compound; symmetry; case; theory; remark; result; observed
SiSrZn; P6₃/mmc, No. 194; substitutional germanium on the silicon site, site fraction 1/8; PBEsol; -; ΔE_sub -0.3 eV; -
GeSc₅Te₄; I4/m, No. 87; -; PBEsol; -; density of states N(E) averaged over approximately EF ± 0.2 eV 0.617 states/eV per atom; -
AsAuHLa; P3m1, No. 156; -; rMGGAC; -; "theoretical maximum gap around the Fermi energy 0.722 eV; theoretical gap between the highest occupied and lowest unoccupied levels 0.722 eV"; -
Cs3K2AuAs2; R-3m; (11-20) surface, 6.0 Å film; PBEsol; doubtful: the result may have an error that comes from the set-up or the analysis; E_vac − E_CBM 1.4 eV; -
Ge₂Ru₂Yb; I4/mmm, No. 139; substitutional iron on the ruthenium site, site fraction 1/10; MGGAC; 4f moments left out; "density of states N(E) averaged over approximately EF ± 0.4 eV 0.513 states/eV per atom; spin polarization around the Fermi energy -6.89 %; total spin magnetic moment of the cell 2.508 Bohr magnetons; highest spin moment of any atom 2.620 Bohr magnetons"; -
CoFe₂Pt₃(001) slab; P2/m, No. 10; 13.0 Å thick film; EAM (force field); -; surface energy σ 2.5 J/m2; -
AgBiCl₆Rb₂(100) slab; I4/m, No. 87; 3.7 Å thick film; HISS; -; E_vac − E_VBM 6.6 eV; -
MgS₂TeZn₂(100) slab; Imm2, No. 44; 6.0 Å thick film; r2SCAN+D4; -; surface energy σ 0.5 J/m2; -
Ca₃GaZn₂; P3̄m1, No. 164; -; MACE-MPA-0 (machine-learned potential); -; volume 25 Å³ per atom; -
Cr3Ir; Immm; -; MACE-MPA-0 (machine-learned potential); -; volume 12 Å³ per atom; Cr3Ir (Pm-3n): volume = 12.85 Å³/atom (diffraction)
AsGa₅In₃P₇; Cm, No. 8; substitutional germanium on the gallium site (site 2 of 5), site fraction 1/10; HSE06; doubtful; "theoretical maximum gap around the Fermi energy 0.556 eV; total spin magnetic moment of the cell 0.500 Bohr magnetons; highest spin moment of any atom 0.082 Bohr magnetons"; -
Mg2Al3GaO8; Cm; -; GW (G₀W₀@PBEsol); -; "theoretical maximum gap around the Fermi energy 6.432 eV; theoretical gap between the highest occupied and lowest unoccupied levels 6.432 eV"; -
Au₂BaSe₄Sn; I222, No. 23; -; PET-OMat-S (machine-learned potential); -; "GH 7.99 GPa; aggregate Young's modulus Y (VRH) 21.65 GPa; highest Γ-point phonon frequency of the simulation cell 218.1 cm⁻¹; Voigt-Reuss-Hill Poisson ratio ν_VRH 0.355; polycrystalline longitudinal elastic wave velocity vl 2.327 km/s; shear sound speed (polycrystalline) 1.104 km/s"; -
Pd₄Sb₄Zr₃; P1, No. 1; neutral missing antimony atom (site 3 of 4), simulation box of 33 atoms; LDA; -; density of states N(E) averaged over approximately EF ± 0.4 eV 0.445 states/eV per atom; -
Rh₂Ti; -; (010)-oriented film, ca. 8 Å thick, outermost rhodium exchanged for iridium; PBEsol; -; "mean nearest-neighbour distance 2.502 Å; out-of-plane distance between the outermost atoms 6.326 Å; dNN between a substituted site and the rest of the film 2.467 Å"; -
NTi₃Zr₃; P1, No. 1; -; PET-OMat-S (machine-learned potential); -; "GH 43.07 GPa; aggregate Young's modulus Y (VRH) 114.0 GPa; highest Γ-point phonon frequency of the simulation cell 517.0 cm⁻¹; mixing energy relative to Zr₆N and Ti₆N in the P3̄1m structure 35.78 meV/atom; Voigt-Reuss-Hill Poisson ratio ν_VRH 0.323; polycrystalline longitudinal elastic wave velocity vl 5.383 km/s"; -
Mg₂S₄TeZn₃; Cm, No. 8; neutral copper interstitial, vs. pure elements, 30 atoms/cell; MACE-MPA-0+D3(BJ) (machine-learned potential); -; E_form 0.7 eV; -
Fe₃Mn₂Ni₂(100) slab; C2/m, No. 12; 14.8 Å thick film; r²SCAN; not the ground state; "density of states N(E) averaged over approximately EF ± 0.2 eV 0.819 states/eV per atom; spin polarization around the Fermi energy -34.26 %; highest spin moment of any atom 3.380 Bohr magnetons"; -
V12Ga2NiPd; Fm-3; -; r²SCAN; -; net spin moment 0.3 Bohr magnetons per atom; -
CuNbSe₂(112̄0) slab; P6₃mc, No. 186; 8.8 Å thick film; r²SCAN; -; E_vac − E_CBM 4.4 eV; -
KAuS3; C2/c; (001) surface, 3.4 Å film; r²SCAN; -; E_vac − E_VBM 5.2 eV; -
CaMg₅Sc₄; P4/mmm, No. 123; substitutional lanthanum on the scandium site (next to 8 Mg and 6 Sc), site fraction 1/16; r²SCAN; -; density of states N(E) averaged over approximately EF ± 0.4 eV 0.956 states/eV per atom; -
perovskite LaNiO₃; R3̄c, No. 167; substitutional vanadium on the nickel site, 25% V doping; r2SCAN+rVV10; -; "total spin magnetic moment of the cell 4.999 Bohr magnetons; highest spin moment of any atom 1.534 Bohr magnetons"; -
Ca2AsI; R-3m; (11-20) surface, 10.8 Å film; HISS+SOC; -; theoretical energy gap 1.9 eV; -
AgAl₃Au₂Sc₃; P31c, No. 159; -; r2SCAN+D3(BJ)-ATM; -; density of states N(E) averaged over approximately EF ± 0.4 eV 0.353 states/eV per atom; -
ordered inverse spinel Mg₂O₄Ti; -; substitutional gold on the magnesium site (4-fold site), site fraction 1/8; HSE06; -; "lattice parameter a 5.988 Å; unit cell dimension c 8.553 Å; mean dopant–neighbour distance over the 4 closest atoms 2.187 Å; ΔV/V (per-atom volumes) 2.556 %"; -
BMg₃N₃; P4/mmm, No. 123; substitutional copper on the magnesium site (5-fold site), site fraction 1/24; r2SCAN+rVV10; doubtful; "total spin magnetic moment of the cell 0.333 Bohr magnetons; highest spin moment of any atom 0.191 Bohr magnetons"; -
AgAu₂; I4₁/amd, No. 141; -; r²SCAN; -; "lattice parameter a 4.148 Å; unit cell dimension c 24.30 Å"; -
ceria (CeO2); Fm-3m; (111) surface, 9.3 Å film; HSE06; -; E_vac − E_CBM 3.6 eV; CeO2 (Fm-3m): electron affinity = 4 eV (from conduction band minimum versus vacuum)
Ge₂NiRuTi₂; Pmn2₁, No. 31; substitutional silicon on the germanium site (next to 1 Ni, 3 Ru and 5 Ti), site fraction 1/8; r²SCAN; -; ΔE_sub -0.8 eV; -
Cd₂STe₄Zn₃(112̄0) slab; R3m, No. 160; 6.5 Å thick film; HSE06; -; theoretical energy gap 2.5 eV; -
Ag₂Au₂Sr; I4/mmm, No. 139; substitutional lithium on the silver site, site fraction 1/10; PBEsol; -; ΔE_sub -0.6 eV; -